Relaxed structures from a DFT study of interstitial C in BN (F-43m)

They can include metastable forms, forms that only their symmetry keeps from distorting, and reference structures, such as a clean host or a free molecule. Many lattices were held, and may come from another functional.

A supercell with the defect (32 B, 1 C and 32 N atoms, charge -1, net moment 1 μB), relaxed in r2SCAN:
65
Lattice="0 7.2267 0 -7.2267 0 0 0 0 7.2267" pbc="T T T"
B -5.434 1.797 0.006
B -7.213 3.624 0.006
B -1.797 5.434 0.006
B -3.624 7.213 0.006
B -0.058 0.058 0.218
B -5.362 5.362 0.218
N -2.718 0.909 0.899
N -4.511 2.703 0.899
N -0.909 2.718 0.899
N -2.703 4.511 0.899
N -6.329 0.98 1
N -6.318 4.44 1
N -4.44 6.318 1
N -0.98 6.329 1
B -5.401 0.02 1.842
B -1.843 0.001 1.834
B -3.61 1.811 1.799
B -0.001 1.843 1.834
B -5.419 3.577 1.834
B -1.811 3.61 1.799
B -3.577 5.419 1.834
B -0.02 5.401 1.842
N -4.496 0.924 2.715
N -0.925 0.925 2.709
N -6.324 2.71 2.712
N -2.71 2.71 2.713
N -4.496 4.496 2.71
N -0.924 4.496 2.715
N -6.324 6.324 2.713
N -2.71 6.324 2.712
B -3.577 0.002 3.591
B -0.022 0.022 3.584
B -5.419 1.844 3.591
B -1.811 1.811 3.626
B -3.609 3.609 3.626
B -0.002 3.576 3.591
B -5.399 5.399 3.584
B -1.844 5.419 3.59
N -6.316 0.983 4.425
N -6.331 4.438 4.425
N -4.438 6.331 4.425
N -0.983 6.316 4.425
N -2.704 0.909 4.526
N -4.511 2.717 4.526
N -0.909 2.704 4.526
N -2.717 4.511 4.526
B -5.392 0.028 5.208
B -0.028 5.392 5.208
B -7.214 1.795 5.421
B -3.619 1.801 5.427
B -5.434 3.625 5.421
B -1.801 3.619 5.427
B -3.625 5.433 5.421
B -1.795 7.214 5.421
N -6.324 6.324 5.635
N -4.545 0.876 6.31
N -0.888 0.888 6.343
N -6.324 2.71 6.327
N -2.71 2.71 6.326
N -4.533 4.533 6.343
N -0.876 4.545 6.31
N -2.71 6.324 6.327
C -6.323 6.323 6.943
B -1.804 1.804 7.221
B -3.616 3.616 7.221

A supercell with the defect (108 B, 1 C and 108 N atoms, charge -1, net moment 1 μB), relaxed in r2SCAN:
217
Lattice="0 10.84 0 -10.84 0 0 0 0 10.84" pbc="T T T"
B -3.61 0 0.001
B -9.051 1.792 0.009
B -5.424 1.804 0
B -1.8 1.8 -0.001
B -7.229 3.609 0
B -0.001 3.61 0.001
B -9.033 5.423 0.001
B -1.804 5.424 0
B -10.822 7.241 0.009
B -7.233 7.233 -0.001
B -3.609 7.229 0
B -5.423 9.032 0.001
B -1.792 9.051 0.009
B -7.241 10.822 0.009
B -0.059 0.06 0.226
B -8.973 8.974 0.226
N -6.325 0.904 0.905
N -2.719 0.906 0.913
N -8.129 2.708 0.905
N -4.519 2.712 0.902
N -0.907 2.719 0.913
N -9.937 4.516 0.905
N -6.321 4.514 0.902
N -2.712 4.518 0.902
N -8.126 6.314 0.913
N -4.515 6.321 0.902
N -0.905 6.325 0.905
N -6.314 8.126 0.913
N -2.708 8.129 0.905
N -4.517 9.936 0.905
N -9.942 0.984 1.017
N -9.931 8.049 1.016
N -8.049 9.931 1.017
N -0.984 9.942 1.016
B -5.417 0.001 1.811
B -7.224 1.809 1.809
B -3.616 1.811 1.805
B -9.032 3.616 1.811
B -5.419 3.614 1.804
B -1.811 3.616 1.805
B -7.222 5.417 1.805
B -3.614 5.419 1.804
B -0.001 5.417 1.81
B -5.417 7.222 1.805
B -1.809 7.224 1.809
B -3.616 9.032 1.81
B -9.016 0.017 1.854
B -1.848 0 1.857
B 0 1.849 1.858
B -9.033 7.185 1.857
B -7.184 9.033 1.858
B -0.017 9.016 1.854
N -8.116 0.917 2.739
N -4.519 0.909 2.71
N -0.919 0.918 2.74
N -9.937 2.74 2.741
N -6.319 2.714 2.709
N -2.716 2.715 2.71
N -8.124 4.514 2.71
N -4.517 4.516 2.709
N -0.909 4.518 2.71
N -9.936 6.293 2.741
N -6.318 6.317 2.71
N -2.714 6.319 2.709
N -8.115 8.114 2.74
N -4.515 8.124 2.71
N -0.917 8.116 2.738
N -9.937 9.936 2.733
N -6.293 9.936 2.741
N -2.741 9.937 2.741
B -7.212 0.005 3.626
B -3.627 0.001 3.622
B -0.006 0.006 3.622
B -9.028 1.821 3.626
B -5.417 1.811 3.611
B -1.816 1.816 3.621
B -7.222 3.616 3.611
B -3.615 3.615 3.612
B -0.001 3.627 3.622
B -9.032 5.406 3.622
B -5.418 5.418 3.612
B -1.811 5.417 3.611
B -7.218 7.217 3.621
B -3.616 7.222 3.611
B -0.005 7.212 3.626
B -9.027 9.027 3.622
B -5.406 9.032 3.622
B -1.821 9.028 3.626
N -9.937 0.913 4.517
N -6.311 0.911 4.517
N -2.723 0.911 4.517
N -8.122 2.722 4.517
N -4.517 2.714 4.517
N -0.912 2.723 4.517
N -9.937 4.516 4.517
N -6.319 4.516 4.517
N -2.715 4.517 4.517
N -8.122 6.31 4.517
N -4.517 6.318 4.517
N -0.912 6.31 4.517
N -9.937 8.12 4.517
N -6.31 8.121 4.517
N -2.723 8.121 4.517
N -8.12 9.936 4.517
N -4.517 9.936 4.517
N -0.913 9.936 4.517
B -9.028 0.005 5.412
B -5.407 0.001 5.412
B -1.822 0.005 5.408
B -7.218 1.815 5.413
B -3.617 1.811 5.423
B -0.006 1.822 5.408
B -9.032 3.626 5.412
B -5.418 3.615 5.421
B -1.812 3.616 5.423
B -7.222 5.416 5.423
B -3.615 5.418 5.421
B -0.001 5.407 5.412
B -9.028 7.211 5.408
B -5.417 7.222 5.423
B -1.815 7.218 5.412
B -7.211 9.027 5.408
B -3.626 9.032 5.412
B -0.006 9.027 5.412
N -8.115 0.918 6.295
N -4.516 0.909 6.324
N -0.918 0.918 6.295
N -9.936 2.74 6.293
N -6.318 2.715 6.324
N -2.715 2.714 6.325
N -8.124 4.517 6.324
N -4.517 4.516 6.325
N -0.909 4.515 6.324
N -9.937 6.292 6.293
N -6.319 6.318 6.325
N -2.715 6.318 6.324
N -8.115 8.115 6.295
N -4.518 8.124 6.324
N -0.919 8.114 6.294
N -9.937 9.936 6.301
N -6.293 9.937 6.293
N -2.741 9.936 6.293
B -7.185 -0.001 7.176
B -3.616 0.001 7.224
B -0.019 0.018 7.179
B -9.034 1.848 7.176
B -5.418 1.81 7.229
B -1.809 1.809 7.224
B -7.223 3.615 7.229
B -3.615 3.614 7.23
B -0.002 3.616 7.224
B -9.032 5.417 7.224
B -5.419 5.418 7.23
B -1.811 5.417 7.229
B -7.224 7.224 7.224
B -3.616 7.222 7.229
B 0 7.184 7.176
B -9.015 9.014 7.179
B -5.417 9.031 7.224
B -1.849 9.033 7.175
N -9.93 0.985 8.018
N -9.943 8.047 8.017
N -8.048 9.943 8.018
N -0.986 9.93 8.017
N -6.316 0.906 8.122
N -2.71 0.905 8.129
N -8.127 2.717 8.122
N -4.516 2.712 8.132
N -0.905 2.709 8.129
N -9.937 4.516 8.13
N -6.321 4.517 8.132
N -2.712 4.515 8.132
N -8.128 6.323 8.129
N -4.518 6.321 8.132
N -0.906 6.316 8.122
N -6.324 8.128 8.129
N -2.717 8.127 8.122
N -4.517 9.936 8.13
B -9.007 0.026 8.808
B -0.028 9.005 8.808
B -5.424 0 9.033
B -10.824 1.791 9.026
B -7.239 1.794 9.032
B -3.61 1.805 9.034
B -9.033 3.609 9.033
B -5.422 3.611 9.035
B -1.805 3.61 9.034
B -7.228 5.423 9.034
B -3.611 5.422 9.035
B 0 5.424 9.033
B -9.049 7.242 9.026
B -5.423 7.228 9.034
B -1.795 7.238 9.032
B -7.242 9.049 9.026
B -3.609 9.033 9.033
B -1.791 10.824 9.026
N -9.938 9.935 9.246
N -8.16 0.873 9.922
N -4.517 0.902 9.937
N -9.937 2.705 9.938
N -6.328 2.705 9.935
N -2.709 2.709 9.938
N -8.131 4.516 9.937
N -4.517 4.516 9.937
N -0.903 4.517 9.937
N -9.936 6.328 9.937
N -6.324 6.324 9.938
N -2.705 6.328 9.935
N -4.516 8.13 9.937
N -0.874 8.159 9.921
N -6.328 9.936 9.938
N -2.705 9.937 9.937
N -0.887 0.887 9.954
N -8.146 8.146 9.954
C -9.935 9.938 10.557
B -3.613 3.613 10.839
B -5.42 5.42 10.839

A supercell with the defect (32 B, 1 C and 32 N atoms, charge -1, net moment 1 μB), relaxed in HSE06 with r2SCAN's correction to the forces for the k-mesh:
65
Lattice="0 7.1949 0 -7.1949 0 0 0 0 7.1949" pbc="T T T"
B -5.41 1.788 0.003
B -7.179 3.608 0.003
B -1.787 5.411 0.003
B -3.607 7.18 0.003
B -0.061 0.062 0.215
B -5.333 5.333 0.215
N -2.707 0.903 0.894
N -4.492 2.688 0.894
N -0.906 2.704 0.894
N -2.691 4.489 0.894
N -6.302 0.974 0.994
N -6.291 4.418 0.995
N -4.421 6.288 0.994
N -0.977 6.299 0.995
B -5.377 0.018 1.829
B -1.835 0.002 1.825
B -3.593 1.802 1.789
B -0.001 1.835 1.825
B -5.393 3.56 1.825
B -1.802 3.593 1.789
B -3.56 5.394 1.825
B -0.017 5.378 1.829
N -4.477 0.918 2.703
N -0.921 0.918 2.697
N -6.296 2.696 2.7
N -2.699 2.696 2.7
N -4.477 4.474 2.697
N -0.921 4.474 2.703
N -6.296 6.293 2.7
N -2.699 6.294 2.7
B -3.559 0.003 3.571
B -0.019 0.02 3.568
B -5.392 1.836 3.571
B -1.802 1.803 3.608
B -3.592 3.593 3.608
B -0.002 3.56 3.571
B -5.375 5.376 3.568
B -1.835 5.393 3.571
N -6.289 0.976 4.405
N -6.304 4.416 4.405
N -4.419 6.301 4.405
N -0.979 6.286 4.405
N -2.692 0.903 4.505
N -4.492 2.703 4.505
N -0.906 2.689 4.505
N -2.706 4.489 4.505
B -5.363 0.032 5.182
B -0.031 5.364 5.182
B -7.18 1.787 5.395
B -3.602 1.793 5.401
B -5.409 3.609 5.395
B -1.792 3.603 5.401
B -3.608 5.41 5.395
B -1.786 7.181 5.395
N -6.296 6.294 5.608
N -4.526 0.87 6.281
N -0.884 0.881 6.314
N -6.296 2.696 6.298
N -2.699 2.696 6.297
N -4.514 4.511 6.314
N -0.872 4.523 6.281
N -2.699 6.293 6.298
C -6.296 6.294 6.91
B -1.795 1.796 7.187
B -3.599 3.6 7.187

A supercell with the defect (32 B, 1 C and 32 N atoms, charge -1, net moment 1 μB), relaxed in PBEsol with r2SCAN's correction to the forces for the k-mesh:
65
Lattice="0 7.2134 0 -7.2134 0 0 0 0 7.2134" pbc="T T T"
B -5.423 1.793 0.003
B -7.198 3.618 0.003
B -1.791 5.424 0.003
B -3.616 7.199 0.003
B -0.063 0.066 0.214
B -5.343 5.346 0.214
N -2.714 0.905 0.896
N -4.504 2.695 0.896
N -0.908 2.711 0.896
N -2.698 4.501 0.896
N -6.317 0.977 0.997
N -6.308 4.43 0.997
N -4.432 6.305 0.997
N -0.979 6.314 0.997
B -5.391 0.018 1.833
B -1.839 0.003 1.829
B -3.602 1.807 1.793
B -0.002 1.841 1.83
B -5.406 3.57 1.829
B -1.806 3.603 1.793
B -3.568 5.407 1.83
B -0.017 5.392 1.833
N -4.489 0.92 2.71
N -0.924 0.92 2.704
N -6.313 2.703 2.707
N -2.706 2.703 2.707
N -4.489 4.485 2.704
N -0.923 4.486 2.709
N -6.313 6.31 2.707
N -2.706 6.309 2.707
B -3.567 0.004 3.58
B -0.019 0.019 3.577
B -5.405 1.842 3.58
B -1.807 1.808 3.617
B -3.601 3.602 3.617
B -0.003 3.568 3.58
B -5.389 5.39 3.577
B -1.841 5.406 3.58
N -6.306 0.979 4.417
N -6.32 4.427 4.416
N -4.43 6.317 4.417
N -0.982 6.302 4.417
N -2.699 0.905 4.517
N -4.504 2.71 4.517
N -0.908 2.696 4.517
N -2.713 4.501 4.517
B -5.374 0.034 5.198
B -0.035 5.374 5.197
B -7.199 1.792 5.409
B -3.611 1.798 5.414
B -5.423 3.619 5.409
B -1.797 3.612 5.414
B -3.617 5.424 5.409
B -1.79 7.199 5.409
N -6.314 6.308 5.622
N -4.537 0.872 6.298
N -0.886 0.883 6.33
N -6.313 2.703 6.315
N -2.706 2.703 6.313
N -4.526 4.523 6.33
N -0.875 4.534 6.298
N -2.706 6.31 6.315
C -6.311 6.312 6.929
B -1.799 1.8 7.205
B -3.608 3.61 7.205
